| Crystal | Symmetry | Theory | Calculated largest energy gap near the Fermi level [eV] | Calculated energy gap between occupied and unoccupied states [eV] | observed |
|---|---|---|---|---|---|
| Ba2ScTaO6 | Amm2 | HSEsol | 2.882 | 2.882 | Ba2ScTaO6 (Fm-3m): band gap = 4.66 eV (powder, diffuse reflectance) |